Computed values

crystal	space group	case	measured	theory	remark	result
Cr2F5	C2/c	-	volume 12.85 Å³/atom (diffraction)	PBE	-	cell volume per atom 13.4 A^3/atom
Sr2OCl2	Cmmm	-	-	GLLB-SC	doubtful	direction-averaged hole mass m_h (harmonic mean) 2.867 m_0
CuPt-ordered GaAlAs2	R3m	-3% uniaxial strain along [1-100]	-	GFN1-xTB (tight binding)	-	frequency of the lowest Γ-point optical mode (negative values denote imaginary frequencies) 39.88 1/cm
Ni2PdCo2	R-3m, no. 166	at p = 5 GPa	-	PBEsol	-	density of electronic states g(E) within roughly 0.2 eV on either side of the Fermi level 1.185 states/eV per atom; electron spin polarization in an energy window around E_F -72.47 %; largest atomic spin magnetic moment 1.838 Bohr magnetons
NbYO4	I-4m2, no. 119	-	NbYO4 (C2/c): band gap 4.4 eV (transmittance)	PBEsol	-	calculated minimum vertical band gap 2.389 eV
V3B4	Immm, no. 71	+1% biaxial strain parallel to (010)	-	LDA	-	density of electronic states g(E) within roughly 0.2 eV on either side of the Fermi level 0.417 states/eV per atom
HfSiO4	F-43m, no. 216	at p = 1.5 GPa	-	GW (G0W0@PBE)	-	calculated minimum vertical band gap 7.121 eV
PbGe	I-4m2	on the lattice of PbSn	-	LDA	-	density of electronic states g(E) within roughly 0.2 eV on either side of the Fermi level 0.695 states/eV per atom; mean Fermi velocity ⟨v_F⟩ 9.803 10⁵ m/s
Si3CO8	C2/m, no. 12	-	-	PBE	-	conduction-band effective mass 1.94 m_0
β-quartz SiO2	-	+1% uniaxial deformation along [0001]	unstrained SiO2 (rutile (stishovite), P42/mnm): highest zone-centre phonon 967 cm⁻¹ (Raman scattering)	vdW-DF2	without LO-TO splitting	highest optical phonon frequency at Γ 1123 1/cm
Ag6STeI2	C2, no. 5	-0.75% uniaxial deformation along [001]	-	PBE0@PBE	-	calculated energy band gap 1.95 eV
CuGaSTe	I212121	-	-	PBE	-	cell volume per atom 23.5 A^3/atom